Mg2SeTe (space group R-3m), (11-20) surface, 12.1 Å film / HSE06 / ionization potential: 5.31 eV
(100) intermetallic Ir₂Pt surface (space group I4/mmm), thickness t = 6.8 Å / optB88-vdW / density of states within about 0.2 eV of the Fermi level: 1.562 states/eV per atom
intermetallic Sc₃Pt₂ (space group P3̄m1) / r2SCAN / energy of formation: -1.18 eV per atom
WIr3Co2 (space group C2/m), (110) surface, 10.1 Å film / PBEsol / surface energy: 3.28 J/m²
FeRaTeO₆ (space group P312), neutral point defect Feᵢ, 27-atom host supercell / PBEsol / calculated gap between filled and empty levels: 0.000 eV
Ni₂Nb₂GeSi (space group P4mm) / BEEF-vdW / density of states within about 0.4 eV of the Fermi level: 0.723 states/eV per atom
(100) intermetallic NiFe surface (space group P4/nmm), thickness t = 6.1 Å / r2SCAN (remark: doubtful: it includes the strain energy of another functional's geometry) / surface energy: 2.49 J/m²
SnTiNb₂S₈ (tin titanium niobium sulfide) (space group Cm), free-standing 2D crystal, 1 monolayer / optPBE-vdW / work function: 5.96 eV
intermetallic ZrCu₇Al₅ (space group C2), neutral point defect Cu_Al (next to 4 Al, 6 Cu and 2 Zr), 26-atom host supercell / HSE03 / density of states within about 0.4 eV of the Fermi level: 0.299 states/eV per atom
CoNi3Si8 (space group Fmmm), neutral Si-on-Ni antisite (site 1 of 2), 24-atom cell / LAK / density of states within about 0.4 eV of the Fermi level: 0.268 states/eV per atom
Mg6Te5Se (space group C2/m) / HSE12 / bulk modulus: 53 GPa
SrFeO6I (space group P312) / PBEsol (remark: not the ground state; doubtful: two programs disagree under PBEsol) / net moment: 0.56 μB per atom
intermetallic TiPt₄ (space group Imma) / r2SCAN / calculated band gap: 0.00 eV
Mg₂Pt₅Sb (magnesium platinum antimonide) (space group Pbam), point defect Sn_Sb, 1/4 substitution / SG4 / density of states within about 0.4 eV of the Fermi level: 0.327 states/eV per atom
diamond-cubic Ge, point defect Te_Ge, 1/32 substitution / r2SCAN / lattice constant a: 5.737 Å / mean distance from the doped site to its 4 nearest neighbours: 2.760 Å / change in volume per atom: 3.322 %
Ga₃BAs₄ (space group P1), point defect Te_B, 1/4 substitution / LDA / net spin moment of the cell: 0.960 μB / largest spin moment on one atom: 0.350 μB
BaTiNiAs₂ (barium titanium nickel arsenide) (space group I4̄m2) / HSE06 / calculated widest gap near the Fermi level: 0.488 eV / calculated gap between filled and empty levels: 0.488 eV
Pb₄SnSe₅ (lead tin selenide) (space group C2/m), (100) slab, thickness t = 6.2 Å / HSE06 / ionization potential: 4.69 eV
ZrTi₅C₆ (zirconium titanium carbide) (space group P4/mmm), neutral point defect V_C (site 3 of 4), 48-atom host supercell, chemical potentials taken from the elemental phases / HSE06 (remark: doubtful: it includes the strain energy of another functional's geometry) / defect formation energy: 0.46 eV
(010) CdSr₂TeO₆ surface (space group C2/m), thickness t = 11.5 Å / HSE06 / calculated smallest direct gap: 2.956 eV [experimental value: bulk CdSr2TeO6 (P21/c): band gap = 3.8 eV (powder, diffuse reflectance)]
Al8P5Sb3 (space group Amm2), S substituting for P (site 1 of 4), 1 in 20 / PBEsol (remark: doubtful) / substitution energy: 0.11 eV
(001) intermetallic SrLaAu₃ surface (space group Cmcm), thickness t = 9.1 Å / r2SCAN+SOC / density of states within about 0.2 eV of the Fermi level: 0.638 states/eV per atom
Na4FeO3 (space group Cc), neutral Na vacancy (site 1 of 4), 32-atom cell, from the pure elements / HSE06 (remark: doubtful: it includes the strain energy of another functional's geometry) / defect formation energy: 2.11 eV
AlSnS2 (space group R-3m), neutral S-on-Al antisite, 28-atom cell / PBEsol / density of states within about 0.4 eV of the Fermi level: 0.157 states/eV per atom
NpIr₂Si₂ (neptunium iridium silicide) (space group Cmme), neutral point defect V_Si (4-fold site), 30-atom host supercell / r2SCAN (remark: not the ground state) / density of states within about 0.4 eV of the Fermi level: 0.620 states/eV per atom / spin polarisation near the Fermi level: 31.14 % / net spin moment of the cell: 21.59 μB / largest spin moment on one atom: 3.590 μB
SrAl2P2 (space group P63/mmc), Ga substituting for Al, 1 in 12 / r2SCAN / substitution energy: 0.14 eV
Ti₄ZnGe₇ (titanium zinc germanide) (space group I4̄m2), point defect Si_Ge (site 3 of 5), Si doping level: 14.3% / r2SCAN / lattice constant a: 3.638 Å / lattice constant c: 28.39 Å / mean distance from the doped site to its 8 nearest neighbours: 2.646 Å / change in volume per atom: -1.407 %
ordered NbAs₀.₃₇₅P₀.₆₂₅ (space group Cmm2), neutral point defect P_As (site 1 of 2), 32-atom host supercell, chemical potentials taken from the elemental phases / r2SCAN+D3(BJ) / defect formation energy: -0.71 eV
Sn4GeTe5 (space group R-3m), (11-20) surface, 4.4 Å film / LDA / calculated smallest direct gap: 0.518 eV
Mg2SeI2, Te substituting for Se in a sheet, 1 in 7 / N12-SX / electron affinity: 3.09 eV
TiV3 (space group Cmcm) / r2SCAN+rVV10 / volume: 14.1 Å³ per atom
Fe3Al2Si3 (space group P-1), Ta substituting for Fe (12-fold site), 1 in 12 / r2SCAN+rVV10 (remark: doubtful) / net spin moment of the cell: 1 μB / largest spin moment on one atom: 1.154 μB